DFT results

Q: What does r2SCAN give for K2FrAs in Fm-3m?
A: The lattice constant a is 8.377 Å, the calculated density is 4.250 g/cm3, the mean NN distance is 3.627 Å and the shortest nearest-neighbor distance is 3.627 Å.

Task: estimate the PBEsol result for MoZrO5 in C2/c (remark: doubtful: it relaxed to a cell whose proportions differ from the given one's by over 8%).
Answer: heat of formation -2.55 eV per atom

Q: What does r2SCAN+D3(BJ) give for C substituting for S in orthorhombic SiS2 in Ibam (1 in 24)?
A: The calculated largest energy gap near the Fermi level is 1.794 eV and the calculated energy of the lowest unoccupied state relative to the highest occupied state is 1.794 eV.

Task: estimate the r2SCAN-L result for ZrSiP2 in Pm.
Answer: density of states within about 0.4 eV of the Fermi energy 0.088 states/eV per atom

Q: What does PBEsol give for InGeI3 in Cmcm?
A: The calculated largest energy gap near the Fermi level is 1.313 eV and the calculated energy of the lowest unoccupied state relative to the highest occupied state is 1.313 eV.

Task: estimate the r2SCAN result for Al3Ta2(100) in Fdd2 (6.8-Å-thick slab).
Answer: mean NN distance 2.669 Å, distance between the top and bottom atomic planes of the slab 6.049 Å and shortest nearest-neighbor distance 2.562 Å

Q: What does r2SCAN+SOC give for ordered Pt2Ge0.2Si0.8(100) in C2/m (10.2-Å-thick slab) (remark: doubtful: it includes the strain energy of another functional's geometry)?
A: The specific surface energy is 1.59 J m-2.

Q: What does optB88-vdW give for SnInAg(11-20) in R3m (5.0-Å-thick slab)?
A: The work function is 4.20 eV.

Q: What does r2SCAN+D3(BJ) give for a 2D slab of ThSrBr6 in Pmma (2L)?
A: The mean NN distance is 3.043 Å, the distance between the outermost atomic planes is 21.53 Å and the mean interlayer distance is 11.91 Å.

Task: estimate the PBEsol result for NiGe in P4/nmm.
Answer: mean atomic volume 12.8 A^3/atom
In the lab, NiGe (Pnma) shows a volume of 13.40 Å³/atom (diffraction).

Task: estimate the mBJ result for a neutral Se vacancy (VSe) (site 3 of 5) in Zn3Cd3SSe5 in P3m1 (36-atom host supercell).
Answer: calculated energy of the lowest unoccupied state relative to the highest occupied state 1.992 eV

Q: What does r2SCAN give for SnPd6La2(10-11) in P-3m1 (3.9-Å-thick slab)?
A: The work function is 3.05 eV.

Q: What does HSE06 give for AuPd6Sb2(010) in C2/m (8.3-Å-thick slab)?
A: The work function is 4.78 eV.

Q: What does r2SCAN give for a Pb-on-Cu substitution (PbCu) (site 1 of 2) in kesterite CZGeS (site fraction 1/8)?
A: The ΔE_sub is 2.45 eV.

Task: estimate the HSE06 result for C substituting for O (site 5 of 5) in Y2GeO5 in C2/c (1 in 20).
Answer: lattice constant a 14.79 Å, cell length b 6.881 Å, lattice constant c 10.55 Å, average distance from the dopant atom to the nearest neighboring atom 1.897 Å and ΔV/V (per-atom volumes) 0.843 %

Task: estimate the PBEsol result for a neutral Sc vacancy (site 2 of 3) in Sc5SiTe5 in P-1 (33-atom cell).
Answer: density of states within about 0.4 eV of the Fermi energy 0.257 states/eV per atom